We ran r2SCAN on Ruddlesden-Popper Ba2SnO4 (space group I4/mmm) and found that its magnetic moment per atom is 0.00 μB/atom. When NiScF7 (space group P21, no. 4) is calculated with r2SCAN+U, the E_form is -2.70 eV/atom. When a H_i center in DyFeNiSi2 (space group I-4m2, no. 119) is calculated with r2SCAN (remark: 4f moments left out), the binding energy Eb of one inserted H atom is -0.11 eV, the ΔV on adding one H atom is 1.6 Å³ and the Δμ_tot of the cell upon incorporation of a single H atom is 0.11 μ_B. When the NaBaPt (10-11) surface (space group P63/mmc, no. 194) is calculated with PBE (remark: perhaps lowered by a distortion), the surface energy per unit area is 0.27 J/m2. We ran r2SCAN+rVV10 on Li4Re4O7SeF14 (space group Pma2, no. 28) (ISPIN = 1) and found that its density is 4.97 g/cc and its cohesive energy Ec is 4.65 eV/atom. When V9Pt (space group P4/m, no. 83) is calculated with PBE, the atomic volume is 13.6 A^3/atom. When L12 Pt3In (space group Pm-3m) is calculated with PBE, the atomic volume is 16.6 A^3/atom. When it is measured, the volume is 15.86 Å³/atom (diffraction). When ThGe2 (space group P6/mmm) is calculated with r2SCAN+rVV10, the E_form is -0.56 eV/atom. We ran r2SCAN on LiIn(CO3)2 (space group R-3, no. 148) and found that its magnetic moment per atom is 0.00 μB/atom. When KAs4O6F (space group C2/m, no. 12) is calculated with HSE06+D3, the calculated direct gap Eg^dir is 4.51 eV, the density is 3.91 g/cc and the energy relative to the most stable decomposition products is 39 meV per atom. When a H_i center in CaGdPd6 (space group Pmma, no. 51) is calculated with r2SCAN, the binding energy Eb of one inserted H atom is 0.55 eV, the ΔV on adding one H atom is 2.9 Å³ and the Δμ_tot of the cell upon incorporation of a single H atom is 0.05 μ_B. When KMgH2F (space group P4/mmm, no. 123) is calculated with HSE06, the calculated electronic band gap is 4.33 eV. We ran r2SCAN on Cl|Si1Ge4Si1|CCH at +2% strain with 24.5×10¹² holes per cm² and found that its bandgap Stark shift is -93 meV, its gate bias voltage is -2.89 V and its capacitive equivalent thickness is 1.66 nm. When P on S's site in Rb2Pd3S4 (space group Fmmm) is calculated with r2SCAN, against HSE06's band edges, the deepest defect level measured from the nearest band edge is 1.07 eV, the donor level below the CBM is 1.69 eV and the height of the impurity acceptor level above the valence-band edge is 1.07 eV. When the H2O adsorbate at the sodium center in the (001) surface of LiF strained by −2% is calculated with PBE-D3, the distance from the adsorption site is 2.39 angstrom and the change in the vacuum level is 0.15 eV. When Sr2La3H13 (space group C2, no. 5) (element: H, temperature: 600, vacancies: 2) is calculated with PET-MAD, by classical dynamics, the log₁₀ of the hydrogen self-diffusion coefficient (or its upper limit) from molecular dynamics with a universal machine-learning potential at 600 K with 2% of H sites vacant is -5.23 cm²/s, the log₁₀ H-ion conductivity (or upper bound) at 600 K with 2% H vacancies from MD with a universal interatomic potential is 0.08 S/cm and the activation energy of hydrogen self-diffusion with 2% vacancies on the hydrogen sublattice from molecular dynamics with a universal machine-learning interatomic potential is 0.24 eV. We ran DD-RSH-CAM with spin-orbit coupling on YBi2O4Cl (space group P4/mmm, no. 123) and found that its calculated electronic band gap is 2.80 eV. In the lab, it shows a band gap of 2.5 eV (powder, diffuse reflectance). We ran r2SCAN on Hf2BBi2 (space group P-3m1, no. 164) and found that its atomic volume is 23.9 A^3/atom. We ran r2SCAN+rVV10 on the (01-15) surface of alpha-GeTe (space group R3m) and found that its E_vac − E_CBM (semilocal DFT) is 4.10 eV and its ionization potential (semilocal DFT) is 4.65 eV. In the lab, GeTe (R3m) shows an electron affinity of 4.2 eV (2e+20 carriers per cm³, from Al-Al2O3-GeTe junction, tunnelling). We ran PBEsol on PtSnSb (space group P213, no. 198) and found that its E_form is -0.41 eV/atom. When NpSe2 (space group P4/nmm, no. 129) is calculated with r2SCAN, the maximum local moment m_max is 3.75 μ_B and the absolute value of the spin polarization at EF is 28 %. When the NaCl-type ScC (3 1 1) surface is calculated with PBE, the surface energy per unit area is 0.67 J/m2. We ran r2SCAN on NdBO3 (space group P21/m, no. 11) (remark: 4f moments left out) and found that its magnetic moment per atom is 0.00 μB/atom. We ran r2SCAN+rVV10 on Ca2SiB2O7 (space group P-421m) and found that its E_form is -3.13 eV/atom.